First-principles data

We ran PET-OMat-S (machine-learned potential) on CrRhPt4 (space group Cm) and found that its volume is 14.8 Å3/atom.

We ran PET-OMAD-S (machine-learned potential) on Hf₂N (space group P3̄m1, no. 164) and found that its volume is 15.1 Å3/atom.

We ran HSEsol on Pt₅PbP (space group P4/mmm, no. 123) and found that its volume is 15.9 Å3/atom.

When Na₅PO₄Te (space group P4/nmm, no. 129) is calculated with r²SCAN, the volume is 18.9 Å3/atom.

When SnS (space group P4/nmm) is calculated with GGA-PBEsol, the volume is 23.6 Å3/atom. Experiment gives SnS (Pnma) a volume of 24.31 Å³/atom (diffraction).

We ran PET-OMat-S (machine-learned potential) on L12 VPd₃ and found that its volume is 14.8 Å3/atom. In the lab, VPd3 (I4/mmm) shows a volume of 14.34 Å³/atom (diffraction).

When TaV₂W₃ (space group P4/mmm, no. 123) is calculated with SevenNet-l3i5 (machine-learned potential), the volume is 15.5 Å3/atom.

We ran GGA-PBEsol on Cs₂TeCl₄Br₂ (space group I4/mmm, no. 139) and found that its volume is 33.1 Å3/atom.

When MgSnP (space group P4/nmm, no. 129) is calculated with GGA-PBEsol, the volume is 26.0 Å3/atom.

When CdS (space group Pmmn) is calculated with GGA-PBEsol, the volume is 27.1 Å3/atom. When CdS (F-43m) is measured, the volume is 24.81 Å³/atom (diffraction).

When Rb₃Mn₂Br₇ (space group I4/mmm, no. 139) is calculated with PET-OMat-S (machine-learned potential) (remark: not the ground state), the volume is 33.9 Å3/atom.

When LaYAl₂ (space group P4/mmm, no. 123) is calculated with r2SCAN+rVV10, the volume is 25.2 Å3/atom.

We ran r²SCAN on ZrNbNi₂Ge₄ (space group P4mm, no. 99) and found that its volume is 15.5 Å3/atom.

When CuAl2-type Cr₂B is calculated with GGA-PBEsol, the volume is 9.1 Å3/atom. Experiment gives Cr2B (I4/mcm) a volume of 9.67 Å³/atom (diffraction).

When InBiO4 (space group Cmmm) is calculated with r²SCAN, the volume is 13.4 Å3/atom.

When BaMg3Ga2 (space group C2/m) is calculated with r²SCAN, the volume is 25.6 Å3/atom.

We ran HISS on Ba₃Hf₃AsP₅ (space group Cm, no. 8) and found that its volume is 24.8 Å3/atom.

When Ta₅WRu₆ (space group Immm, no. 71) is calculated with HISS, the volume is 15.4 Å3/atom.

When Au₃SnSb₂ (space group Fmmm, no. 69) is calculated with r²SCAN, the volume is 23.2 Å3/atom.

When BaSrIn (space group F4̄3m, no. 216) is calculated with GGA-PBEsol, the volume is 45.0 Å3/atom.

When Pt₂Pd₁₂CdAg (space group I4/mmm, no. 139) is calculated with MACE-MPA-0 (machine-learned potential), the volume is 15.9 Å3/atom.

We ran r²SCAN on Mg₂Sc₃Hf (space group P4/mmm, no. 123) and found that its volume is 23.4 Å3/atom.

When PdNb2Te4Se2 (space group Cm) is calculated with rVV10, the volume is 26.4 Å3/atom.

When Gd2Bi2S3O3 (space group Cm) is calculated with GGA-PBEsol, the volume is 21.9 Å3/atom.

When MgCdSTe (space group R3m, no. 160) is calculated with HSE, the volume is 29.0 Å3/atom.

We ran SevenNet-0 (machine-learned potential) on Pd₃Te₄ (space group C2/m, no. 12) and found that its volume is 24.1 Å3/atom.

When BaRuAs (space group P4/nmm, no. 129) is calculated with HISS, the volume is 28.8 Å3/atom.

When L10 VIr (space group P4/mmm) is calculated with r²SCAN, the volume is 13.6 Å3/atom. As measured, it has a volume of 13.79 Å³/atom (diffraction).

We ran SevenNet-0 (machine-learned potential) on VCo₂Ga (space group Fm3̄m, no. 225) and found that its volume is 12.0 Å3/atom. When it is measured, the volume is 12.08 Å³/atom (diffraction).

When Cs₂AlH₃F₂ (space group Amm2, no. 38) is calculated with HSE, the volume is 20.7 Å3/atom.

We ran r²SCAN on Mo₃WPt₄ (space group Fmm2, no. 42) and found that its volume is 15.2 Å3/atom.

When CuBO₂ (space group I4̄2d, no. 122) is calculated with GGA-PBEsol, the volume is 8.0 Å3/atom.